According to PBEsol, Cu3AsSe4 in Pmn2_1 (keeping the Cu3AsS4 lattice) has a mean NN distance of 2.333 Å and an average distance from the Se site to its 4 nearest neighbors of 2.381 Å.

According to HSE06+D3(BJ), C5H6O2 in P21/c (remark: doubtful: the cell isn't fully relaxed) has a calculated Eg (direct) of 4.137 eV.

According to PET-OMat-S (machine-learned potential), Ti2Mo2AgCu3 in P4mm has a stiffness matrix element C11 of 143.7 GPa, a stiffness matrix element C12 of 176.9 GPa, a stiffness matrix element C13 of 103.4 GPa, a stiffness matrix element C33 of 222.2 GPa and a stiffness matrix element C44 of -4.56 GPa.

At the HSE06 level, Hf2Ti2NbN5 in R-3m (+1.2% biaxial strain in the (0001) plane) shows an electronic DOS in a window of about ±0.2 eV centered on the Fermi energy of 0.261 states/eV per atom, an E_strained − E_unstrained of 4.554 meV per atom and an avg. in-plane stress (+ = tension) of 5.710 GPa.

According to TM, Zr3Co2Cu in P4/mmm (remark: doubtful: it includes the strain energy of another functional's geometry) has a formation energy of -0.2 eV per atom.

According to HSE06, AgPbTeF in P4/nmm has a calculated Eg (direct) of 2.180 eV.

At the LDA level, WCu7 in Fm-3m (on the lattice of WRh7) (remark: doubtful) shows a magnetization M of 0.0 μB per atom.

At the r2SCAN level, Pt4NiCu5 in P4/mmm (ε_biax = +2% in the (001) plane, all other strains zero) shows an E_strained − E_unstrained of 13.57 meV per atom and an avg. in-plane stress (+ = tension) of 8.208 GPa.

According to rVV10, FeN3O3Br in P6_3mc has an average volume per atom of 17 Å³/atom.

At the r2SCAN level, B19 VPt in Pmma (at 5 GPa) shows an average volume per atom of 14 Å³/atom. Experimentally, VPt (P4/mmm) at ambient pressure has a volume of 14.08 Å³/atom (diffraction).

According to SevenNet-0 (machine-learned potential), Y2Hf2Ir3 in R-3m (remark: doubtful: it relaxed to a cell whose proportions differ from the given one's by over 8%) has an average volume per atom of 22 Å³/atom.

At the PBEsol level, Tl3Ga5C6 in Pm shows a formation energy of 1.0 eV per atom.

According to RPA@r2SCAN, Hf2InN in R3m has a formation energy of -1.0 eV per atom.

At the r2SCAN+rVV10 level, Ni2Ag2In5Bi in P3m1 shows an average volume per atom of 21 Å³/atom.

According to HSE06, NaBaLaBr6 in P3 has an average volume per atom of 31 Å³/atom.

At the HSE06+D3 level, C3H12GaN in R3m (under an applied pressure of 6 GPa) shows a calculated Eg (direct) of 6.906 eV.

At the HSE06 level, Li2NiPbO4 in P2/m shows a calculated electronic band gap of 2.4 eV.

At the HSE06 level, LiAgIn2Se4 in I-4 (ε_biax = +2% in the (100) plane, all other strains zero) shows a calculated electronic band gap of 1.7 eV.

At the HSE06 level, CoNiAl2 in P21/m shows a formation energy of -0.2 eV per atom.

According to LDA, Ca4Sb2S in I4/mmm has an electron effective mass of 0.28 mₑ.

According to PET-MAD-S 1.6 (machine-learned potential), Mg4CdS3Se2 in R3m has a modulus of rigidity (Hill average) of 45.94 GPa, a Young's modulus E in the Hill approximation of 114.1 GPa, a stiffness matrix element C11 of 135.8 GPa, a stiffness matrix element C12 of 42.01 GPa, a stiffness matrix element C13 of 41.64 GPa and a stiffness matrix element C33 of 139.4 GPa.

At the PBEsol level, SrTl2Se2O8 in R-3m shows a calculated Eg (direct) of 3.695 eV.

According to r2SCAN0, Al6C3N2 in R-3m has a calculated electronic band gap of 1.3 eV.

At the r2SCAN level, Rh4CuNiAl6 in C2/m shows an average volume per atom of 13 Å³/atom.